Simulation summary

## LiTlCl₃ (Fm3̄m)
HSE06@PBE results
remark: doubtful: differences from other cells or methods may come from unequal k-meshes, smearings or other settings
computed Eg: 1.4 eV

## C15 NbCo₂
PBE results
atomic volume: 13 Å3/atom
expt.: volume = 12.95 Å³/atom (diffraction)

## platinum ditelluride, two-dimensional structure
HSE06@PBE results
conduction band minimum below the vacuum level: 3.9 eV

## Ti₂NbN₃ (I4/mmm)
PBEsol results
length of lattice vector a: 3.024 Å
cell length c: 12.78 Å
calculated density: 6.554 g/cm3
average nearest-neighbor distance: 2.092 Å
minimum first-shell distance around Nb: 2.138 Å
distance from niobium to the furthest atom in its first coordination sphere: 2.167 Å